First-principles data

MgCoGeO4 (Imma), -0.5% biaxial strain in the (010) plane | DFT-HSE06 | total magnetic moment per atom 0.0 μB per atom
MnCl<sub>2</sub> (P-3m1), on the lattice of TiCl2 | r2SCAN+rVV10 | total magnetic moment per atom 1.7 μB per atom
MnCoB<sub>2</sub> (Amm2) | DFT-PBE | total magnetic moment per atom 0.4 μB per atom; vs measured: Co0.5Mn0.5B (alloy, Pnma): saturation moment per atom = 0.4245 μB (VSM)
monoclinic MnSb<sub>2</sub>S<sub>4</sub> | rev-vdW-DF2 | total magnetic moment per atom 0.7 μB per atom
FeCoNi (I4mm), +2% biaxial strain in the (100) plane, other dimensions held | DFT (LDA) | total magnetic moment per atom 1.6 μB per atom; vs measured: unstrained Fe0.3333Co0.3333Ni0.3333 (alloy, Fm-3m): saturation moment per atom = 1.7 μB (5 K, SQUID magnetometry)
Rh<sub>2</sub>CoPtAl<sub>4</sub> (P4/mmm) | DFT-PBEsol | total magnetic moment per atom 0.1 μB per atom
MnFe7 (Cmmm), +0.5% biaxial strain in the (010) plane | LDA (VWN) | total magnetic moment per atom 1.9 μB per atom
orthorhombic FeSe (Cmme), +1.5% biaxial strain in the (001) plane, other dimensions held | rVV10 | total magnetic moment per atom 0.0 μB per atom
YFeO<sub>3</sub> (P6<sub>3</sub>/mmc), +3% biaxial strain in the (0001) plane | DFT (LDA) (remark: not the ground state) | total magnetic moment per atom 0.7 μB per atom
AgCu<sub>3</sub>Co<sub>2</sub>Sn<sub>2</sub> (Amm2) | DFT-PBE | total magnetic moment per atom 0.2 μB per atom
NiPS<sub>3</sub> (C2/m) | r2SCAN0 | total magnetic moment per atom 0.0 μB per atom
NaMnO2 (P-1), -3% biaxial strain in the (001) plane | DFT-PBE | total magnetic moment per atom 0.0 μB per atom
CsNiP3O9 (R3) | revTPSS | total magnetic moment per atom 0.1 μB per atom
VCo<sub>2</sub> (P-3m1) | DFT-PBE | total magnetic moment per atom 0.6 μB per atom
NaMgNdHg (F-43m), -1% uniaxial strain along [001] | DFT-r2SCAN (remark: not the ground state) | total magnetic moment per atom 1.1 μB per atom
CrSe2 (P-3m1), +3% uniaxial strain along [11-20], other dimensions held | DFT (LDA) | total magnetic moment per atom 0.8 μB per atom
EuV6Ge6 (P6/mmm) | PBE+U | total magnetic moment per atom 0.0 μB per atom
L10 NiPt, spins ferromagnetic | DFT-PBE | total magnetic moment per atom 0.5 μB per atom; vs measured: NiPt (disordered, Fm-3m): saturation moment per atom = 0.25 μB (disordered, vibrating sample magnetometer)
L11 PtCo | vdW-DF-cx (remark: not the ground state) | total magnetic moment per atom 0.0 μB per atom; vs measured: PtCo (tetragonal, P4/mmm): saturation moment per atom = 1.18 μB (low temperature)
Co<sub>2</sub>Ni<sub>5</sub> (Immm), +2% uniaxial strain along [100] | DFT-PBEsol | total magnetic moment per atom 0.9 μB per atom
PbFe<sub>2</sub>F<sub>8</sub> (I422) | DFT-r2SCAN | total magnetic moment per atom 0.0 μB per atom
ScCuMn<sub>2</sub>S<sub>4</sub> (P4/mmm) | SCAN | total magnetic moment per atom 1.0 μB per atom
TiVCl<sub>6</sub> (P-31m), +1.6% uniaxial strain along [0001], other dimensions held | vdW-DF-cx | total magnetic moment per atom 0.3 μB per atom
CrTaN<sub>2</sub> (P4/mmm), on the lattice of TiTaN2 | AM05 | total magnetic moment per atom 0.6 μB per atom